TiMoC (I41md) / optB88-vdW / electronic DOS in a window of about ±0.2 eV centered on the Fermi energy: 0.708 states/eV per atom
C15 ZrMo2 (#227) / RPBE / electronic DOS in a window of about ±0.2 eV centered on the Fermi energy: 0.544 states/eV per atom
Ge1 Si1 W2 (#187) / LDA / electronic DOS in a window of about ±0.2 eV centered on the Fermi energy: 0.327 states/eV per atom / Fermi velocity averaged over the Fermi surface: 4.542 10⁵ m/s
zirconium iridium silicide ZrIrSi3 (#107) / revPBE / electronic DOS in a window of about ±0.2 eV centered on the Fermi energy: 0.398 states/eV per atom
C1 Hf1 N1 Ti1 (#156) / LDA / electronic DOS in a window of about ±0.2 eV centered on the Fermi energy: 0.394 states/eV per atom / Fermi velocity averaged over the Fermi surface: 4.052 10⁵ m/s
NiAg intermetallic (#141) / GGA-PBE / electronic DOS in a window of about ±0.2 eV centered on the Fermi energy: 1.177 states/eV per atom / Fermi velocity averaged over the Fermi surface: 2.196 10⁵ m/s / spin polarization P close to the Fermi level: -53.60 % / highest spin moment of any atom: 0.236 μB
rock-salt SiC (Fm-3m) / r²SCAN / electronic DOS in a window of about ±0.2 eV centered on the Fermi energy: 0.098 states/eV per atom / energy relative to wurtzite: 830.1 meV atom⁻¹
Al (#225), +1% (110) biaxial strain, out-of-plane dimension fixed / r²SCAN / electronic DOS in a window of about ±0.2 eV centered on the Fermi energy: 0.373 states/eV per atom / Fermi velocity averaged over the Fermi surface: 14.94 10⁵ m/s / intraband plasma frequency ωp (isotropic average): 12.38 eV / directionally averaged resistivity–mean free path product: 5.302 10⁻¹⁶ Ω m² / strain energy Es: 2.076 meV atom⁻¹ / mean biaxial stress (tension positive): 2.111 GPa; vs experiment: unstrained Al (Fm-3m): plasma energy = 14.8 eV, product of resistivity and mean free path = 7.6 10⁻¹⁶ Ω m² (single crystal, by Fuchs' model, residual resistivity against thickness)
NaZn3 intermetallic (#221) / WC (remark: doubtful) / electronic DOS in a window of about ±0.2 eV centered on the Fermi energy: 0.320 states/eV per atom / Fermi velocity averaged over the Fermi surface: 11.66 10⁵ m/s
TiNb2 intermetallic (#164) / GGA-PBE / electronic DOS in a window of about ±0.2 eV centered on the Fermi energy: 1.476 states/eV per atom / Fermi velocity averaged over the Fermi surface: 2.720 10⁵ m/s
W2AgPt intermetallic (#25) / GGA-PBE / electronic DOS in a window of about ±0.2 eV centered on the Fermi energy: 0.548 states/eV per atom / Fermi velocity averaged over the Fermi surface: 3.978 10⁵ m/s
MoRuRhAl intermetallic (#99), at the lattice parameters of NbRuRhAl / r2SCAN+rVV10 / electronic DOS in a window of about ±0.2 eV centered on the Fermi energy: 0.773 states/eV per atom / Fermi velocity averaged over the Fermi surface: 3.649 10⁵ m/s
tetragonal LaC2 (I4/mmm) / GGA-PBEsol / electronic DOS in a window of about ±0.2 eV centered on the Fermi energy: 0.335 states/eV per atom / Fermi velocity averaged over the Fermi surface: 7.360 10⁵ m/s / intraband plasma frequency ωp (isotropic average): 5.779 eV / intraband plasma frequency ωp (E ∥ ab): 5.358 eV / intraband plasma energy for polarisation parallel to the c axis: 6.540 eV / directionally averaged resistivity–mean free path product: 12.20 10⁻¹⁶ Ω m²
face-centered cubic Ag / GGA-PBEsol / electronic DOS in a window of about ±0.2 eV centered on the Fermi energy: 0.263 states/eV per atom / Fermi velocity averaged over the Fermi surface: 14.18 10⁵ m/s / Voigt–Reuss–Hill shear modulus: 35.39 GPa / isotropic Young's modulus in the Voigt–Reuss–Hill (VRH) scheme: 96.63 GPa / elastic stiffness c11: 144.7 GPa / elastic stiffness c12: 107.0 GPa; vs experiment: shear modulus = 30.3 GPa (fcc), Young's modulus = 75.8 GPa (fcc, average), C11 = 124 GPa (fcc, 298 K), C12 = 93.67 GPa (fcc, single crystal, 300 K)
CuAl intermetallic (#221) / GGA-PBEsol / electronic DOS in a window of about ±0.2 eV centered on the Fermi energy: 0.323 states/eV per atom / Fermi velocity averaged over the Fermi surface: 8.490 10⁵ m/s / elastic stiffness c11: 121.1 GPa / elastic stiffness c12: 131.1 GPa / elastic stiffness c44: 52.62 GPa
C15 YAl2 / MS2 / electronic DOS in a window of about ±0.2 eV centered on the Fermi energy: 0.526 states/eV per atom